* B2 RuSc in Pm-3m, cubic: GGA-PBE near-Fermi-level density of states (DOS, window half-width ≈ 0.2 eV) 0.928 states/eV per atom, mean magnitude of the group velocity on the Fermi surface 5.181 10⁵ m/s
* Ta1 W2 in Fmmm, orthorhombic, with the lattice vectors of W2Mo: GGA-PBE near-Fermi-level density of states (DOS, window half-width ≈ 0.2 eV) 0.434 states/eV per atom, mean magnitude of the group velocity on the Fermi surface 7.982 10⁵ m/s
* L12 FePt3 in Pm-3m, cubic: GGA-PBEsol (remark: not the ground state) near-Fermi-level density of states (DOS, window half-width ≈ 0.2 eV) 1.143 states/eV per atom, mean magnitude of the group velocity on the Fermi surface 2.971 10⁵ m/s, spin polarisation in the vicinity of the Fermi level -40.50 %, max. atomic spin moment ms 3.144 μB, direction-averaged ωp 5.837 eV, (ρλ)_avg over directions 7.501 10⁻¹⁶ Ω m² [measured: ordered moment = 3.3 μB (for Fe, neutron diffraction)]
* S3 Se1 Ti2 in P3m1, trigonal: DFT-LDA (remark: doubtful) near-Fermi-level density of states (DOS, window half-width ≈ 0.2 eV) 0.344 states/eV per atom
* Mo1 Se4 Ta1 in P-6m2, hexagonal: DFT-LDA near-Fermi-level density of states (DOS, window half-width ≈ 0.2 eV) 0.445 states/eV per atom
* WB4 (tungsten tetraboride) in Immm, orthorhombic, -0.75% (001) biaxial strain: GGA-PBEsol near-Fermi-level density of states (DOS, window half-width ≈ 0.2 eV) 0.084 states/eV per atom, strain energy 2.087 meV per atom, mean in-plane stress σ∥ (positive = tensile) -5.329 GPa
* Ge1 Si1 Sn2 in Pmm2, orthorhombic, +0.75% (100) biaxial strain: r²SCAN near-Fermi-level density of states (DOS, window half-width ≈ 0.2 eV) 0.038 states/eV per atom, strain energy 1.166 meV per atom, mean in-plane stress σ∥ (positive = tensile) 0.951 GPa
* Si1 Ta1 in I-4m2, tetragonal: GGA-PBE near-Fermi-level density of states (DOS, window half-width ≈ 0.2 eV) 0.501 states/eV per atom, mean magnitude of the group velocity on the Fermi surface 6.443 10⁵ m/s
* CoPt2Ni in Pmmm: GGA-PBEsol near-Fermi-level density of states (DOS, window half-width ≈ 0.2 eV) 1.177 states/eV per atom, mean magnitude of the group velocity on the Fermi surface 3.151 10⁵ m/s, spin polarisation in the vicinity of the Fermi level -47.57 %, max. atomic spin moment ms 1.885 μB
* Hf1 Si4 Ti1 in F222, orthorhombic: GGA-PBEsol near-Fermi-level density of states (DOS, window half-width ≈ 0.2 eV) 0.348 states/eV per atom
* InGa2As2Sb in P3m1, +4.5% biaxial strain in the (0001) plane: optB86b-vdW (remark: doubtful) near-Fermi-level density of states (DOS, window half-width ≈ 0.2 eV) 0.051 states/eV per atom
* As2 Ba1 Ni2 in C2/m, monoclinic: MS2 near-Fermi-level density of states (DOS, window half-width ≈ 0.2 eV) 0.679 states/eV per atom
* Ag1 W3 in P2/m, monoclinic, uniaxial ε_[010] = -3%, ε⊥ = 0: GGA-PBEsol near-Fermi-level density of states (DOS, window half-width ≈ 0.2 eV) 0.657 states/eV per atom
* Heusler Cu2NiSn: MS2 near-Fermi-level density of states (DOS, window half-width ≈ 0.2 eV) 0.405 states/eV per atom, mean magnitude of the group velocity on the Fermi surface 7.863 10⁵ m/s
* Al2 C3 Hf5 in R-3m, rhombohedral: r²SCAN near-Fermi-level density of states (DOS, window half-width ≈ 0.2 eV) 0.254 states/eV per atom
* C2 W1 Zr1 in P-6m2, hexagonal: GGA-PBEsol near-Fermi-level density of states (DOS, window half-width ≈ 0.2 eV) 0.642 states/eV per atom, mean magnitude of the group velocity on the Fermi surface 3.103 10⁵ m/s, shear modulus (VRH average) 134.3 GPa, Hill-averaged Young's modulus 347.5 GPa, elastic stiffness coefficient c11 483.7 GPa, elastic stiffness coefficient c12 164.2 GPa
* N2 Ni1 Pb2 in I4/mmm, tetragonal, at a pressure of 8 GPa: DFT-LDA near-Fermi-level density of states (DOS, window half-width ≈ 0.2 eV) 0.828 states/eV per atom
* Pd2Ni2GeSi3 in Pm, +0.75% biaxial strain in the (001) plane: GGA-PBE near-Fermi-level density of states (DOS, window half-width ≈ 0.2 eV) 0.317 states/eV per atom
* La2AlAs3 in P-6m2, at 1 GPa: r²SCAN near-Fermi-level density of states (DOS, window half-width ≈ 0.2 eV) 0.381 states/eV per atom
* β-cobalt: r²SCAN near-Fermi-level density of states (DOS, window half-width ≈ 0.2 eV) 0.657 states/eV per atom, mean magnitude of the group velocity on the Fermi surface 5.435 10⁵ m/s, spin polarisation in the vicinity of the Fermi level -60.49 %, max. atomic spin moment ms 1.964 μB [measured: Co (cubic close-packed (fcc), nanocrystalline, Fm-3m): ordered moment = 1.8 μB (film, 21.6 nm, for Co, 300 K, SQUID magnetometry)]
* O4 Os1 Sr1 Zn1 in I4mm, tetragonal, at a pressure of 1.5 GPa: AM05 near-Fermi-level density of states (DOS, window half-width ≈ 0.2 eV) 0.425 states/eV per atom
* Ni2Cu5 in C2/m: r²SCAN near-Fermi-level density of states (DOS, window half-width ≈ 0.2 eV) 0.487 states/eV per atom
* C2 Ge1 Pb2 Sn1 in P3m1, trigonal: LAK near-Fermi-level density of states (DOS, window half-width ≈ 0.2 eV) 0.369 states/eV per atom
* Ir1 Ni1 Si2 in Pmm2, orthorhombic: GGA-PBEsol near-Fermi-level density of states (DOS, window half-width ≈ 0.2 eV) 0.285 states/eV per atom, mean magnitude of the group velocity on the Fermi surface 5.437 10⁵ m/s